Q: What does MACE-MPA-0 (machine-learned potential) give for CuAlSe2 [#84] (biaxially strained by +0.75% in the (001) plane)?
A: The energy relative to the unstrained cell is 0.182 meV/atom and the mean in-plane stress, positive in tension is 0.136 GPa.

Q: What does SevenNet-l3i5 (machine-learned potential) give for Li2BaSnO4 [I-42m]?
A: The volume is 14.6 Å³ per atom.

Task: estimate the r²SCAN+D3(BJ) result for Sn2TiS2Se4 [#164] (biaxially strained by -1.5% in the (0001) plane).
Answer: energy relative to the unstrained cell 5.178 meV/atom and mean in-plane stress, positive in tension -2.373 GPa

Q: What does DFT (r2SCAN) give for Ga5As4Sb [R3m]?
A: The energy of formation is -0.39 eV per atom.

Q: What does DFT-PBEsol give for Ca3SiO5 [#215]?
A: The bulk modulus is 109 GPa.

Q: What does DFT-PBEsol give for B2 MgLa?
A: The electron-phonon coupling constant λ is 0.498 and the electrons' mean free path at 300 K is 3.792 nm.

Task: estimate the DFT (LDA) result for MnP-type IrSi [Pnma].
Answer: volume 13.9 Å³ per atom
When IrSi (Pnma) is measured, the volume is 13.99 Å³/atom (diffraction).

Q: What does PET-OMAD-S (machine-learned potential) give for AlBAs2 [#115] (biaxially strained by -1% in the (100) plane)?
A: The volume is 17.7 Å³ per atom.

Q: What does r²SCAN+SOC give for In3AuP4 [#121]?
A: The energy of formation is -0.13 eV per atom.

Q: What does DFT-PBEsol give for TiHfZn4 [F-43m]?
A: The volume is 15.1 Å³ per atom.

Task: estimate the DFT-PBEsol result for CuSbSe [#31].
Answer: bulk modulus 80 GPa

Q: What does hybrid DFT (HSE06) give for VPdS2 [#187] (remark: without LO-TO splitting)?
A: The top optical phonon is 563 cm⁻¹.